Simulation summary

Pt₂Co₃Ni₃ (C2/m) by EAM (force field) → polycrystalline shear modulus in the Voigt-Reuss-Hill approximation 62.82 GPa, E_VRH 170.4 GPa, maximum phonon frequency at Γ (simulation cell) 287.1 1/cm, formation energy referenced to the Cmmm phases of PtNi₃ and PtCo₃ 0.855 meV/atom, Poisson's ratio (Hill) 0.357, polycrystalline longitudinal sound velocity 4.621 km s⁻¹
ScAlPb₄Nb₂O₁₂ (Amm2) by MACE-MPA-0 (machine-learned potential) → ΔEf -2.3 eV per atom
Hg₂AlIn₃Se₈ (C2) by PBE+D3 → hole effective mass mh* harmonically averaged over directions 0.214 m0
Ge₂BiSbTe₂Se₃ (Cm) by r²SCAN (remark: doubtful: it includes the strain energy of another functional's geometry) → formation energy referenced to the Cm phases of Ge₂BiSbTe₅ and Ge₂BiSbSe₅ 4.445 meV/atom
(110)-oriented GeSi₂ surface (C2/m), 11.1 Å thick hydrogen-passivated film by GGA-PBEsol → centre-to-centre vertical distance between the film's highest and lowest atoms other than hydrogen 10.56 Å, shortest distance between non-H atoms 2.339 Å
(101)-oriented rutile TiO₂ surface, thickness t = 5.0 Å by GGA-PBE → ionization potential 7.0 eV [observed: TiO2 (P42/mnm): ionisation energy = 7.36 eV (single crystal, (001) face, photoelectron spectroscopy)]
Ti₂CN (P4/mmm), +1% biaxial strain in the (001) plane by GGA-PBEsol → a 3.033 Å, cell parameter along the c axis 4.234 Å
Al₂S₃ (R-3c), neutral Sᵢ, cell size N_atoms = 30 by DFT-LDA → calculated widest band gap in the vicinity of the Fermi level 1.472 eV, calculated energy gap between occupied and unoccupied states 1.472 eV [observed: undoped Al2S3 (P61): band gap = 4.1 eV]